Computed values

ordered MgS0.5Te0.5 (P4/mmm, no. 123), at 4 gigapascals by GGA-PBE -> CBM effective mass 0.26 m_e
hexagonal ZnTe (P6_3mc, no. 186) by PBE0@PBE -> calculated band gap 2.64 eV; vs observed: ZnTe (P63mc): band gap 2.3 eV (nanostructure, micro-photoluminescence of single nanowires at room temperature)
InSn (Cmme, no. 67) by PET-MAD-S 1.6 (machine-learned potential) -> volume per atom 26.7 Å³/atom
Li3Bi (P6_3/mmc, no. 194) by GW (G0W0 from PBE) -> calculated band gap 0.80 eV; vs observed: Li3Bi (Fm-3m): band gap 0.7 eV (thermal gap)
matlockite-type BaFI, -2.25% axial strain along [110] at fixed cross-section by GGA-PBEsol -> CBM effective mass 0.46 m_e
Pt3Hg (Pm-3m, no. 221), under biaxial strain of -0.8% in the (111) plane by GGA-PBEsol (remark: without LO-TO splitting) -> top zone-centre optical mode 180 cm^-1
MoVSn2S8 (C2/m, no. 12) by GGA-PBEsol -> Mo-site bond length averaged over the 6 nearest neighbours 2.395 Å
NiAs-type BaO, under biaxial strain of +1% in the (0001) plane by GW (G0W0 from PBEsol) -> calculated direct gap Eg,dir 3.725 eV; vs observed: unstrained BaO (NaCl type, Fm-3m): smallest direct gap 3.98 eV (single crystal, 2 K, direct gap at X point)
ZrHf2SSe5 (P3m1, no. 156), under uniaxial strain of +0.5% in the [0001] direction by rVV10 -> calculated direct gap Eg,dir 1.084 eV
ordered Zr0.25Hf0.75Si (Pmm2, no. 25) by LDA -> calculated density 9.134 g cm⁻³, average distance from each atom to its closest neighbor 2.698 Å, length of lattice vector a 3.833 Å, lattice constant b 7.609 Å, unit-cell parameter c 4.606 Å, mean distance between the Hf site and its first-shell neighbors 2.885 Å
AlSb (F-43m), +1.6% biaxial strain in the (001) plane, other dimensions held by PBE0@PBE -> calculated band gap 2.28 eV; vs observed: unstrained AlSb (F-43m): band gap 1.6 eV
Co2NiSi6 (Immm), +1.5% uniaxial strain along [001] by MACE-MPA-0 (machine-learned potential) -> volume per atom 13.1 Å³/atom
vacancy-ordered double perovskite Cs2TeCl6 (Fm-3m, no. 225), biaxially strained by +2% in the (001) plane, cell otherwise fixed by GGA-PBEsol -> wavenumber of the lowest-lying optical phonon at the Brillouin zone centre (negative if imaginary) 33.84 cm^-1, mean clamped-ion dielectric constant 3.267, zero-frequency electronic refractive index (directional average) 1.808, optical birefringence (extraordinary minus ordinary) 0.000
In2AlP2Sb (Imm2, no. 44), using the In2AlAs2Sb cell parameters by GGA-PBE -> calculated band gap 0.00 eV
ordered HgSe0.4Te0.6 (C2, no. 5), biaxially strained by +3% in the (001) plane, cell otherwise fixed by GGA-PBE -> average distance from each atom to its closest neighbor 2.819 Å, minimum distance from Hg to its nearest neighbors 2.766 Å, distance from Hg to its farthest first-shell neighbor 2.944 Å
AuAg (Imma) by r²SCAN -> calculated band gap 0.00 eV
La2NiO4 (I4/mmm, no. 139), at 2 gigapascals by GGA-PBEsol -> calculated band gap 0.00 eV; vs observed: La2NiO4 (K2NiF4 type, I4/mmm) at ambient pressure: band gap 4.0 eV
SmO (Fm-3m) by LAK -> density of electronic states g(E) within roughly 0.2 eV on either side of the Fermi level 0.945 states/eV per atom, average Fermi velocity 1.362 10⁵ m/s, spin polarisation in the vicinity of the Fermi level 86.59 %, highest spin moment of any atom 5.433 Bohr magnetons
rock-salt SiC (Fm-3m, no. 225) by GFN1-xTB (tight binding) -> ΔE relative to Cm 158.3 meV per atom
HfZr4Ti3Si8 (Pm, no. 6), under biaxial strain of +1.5% in the (001) plane by LAK -> density of electronic states g(E) within roughly 0.4 eV on either side of the Fermi level 0.327 states/eV per atom
BaSrSnTiO6 (Pmmm, no. 47) by WC -> CBM effective mass 0.39 m_e
Sn2CO2, sheet by WC (remark: without LO-TO splitting) -> top zone-centre optical mode 684 cm^-1
rock-salt LaS (Fm-3m) by GGA-PBE -> density of electronic states g(E) within roughly 0.4 eV on either side of the Fermi level 0.533 states/eV per atom
Ba2Co2OS2F2 (I4/mmm, no. 139) by PET-OMat-S (machine-learned potential) -> Voigt–Reuss–Hill shear modulus 33.10 GPa, Hill-averaged Young's modulus 85.17 GPa, elastic stiffness constant C11 121.8 GPa, elastic stiffness constant C12 63.80 GPa, elastic stiffness constant C13 39.91 GPa, elastic stiffness constant C33 86.08 GPa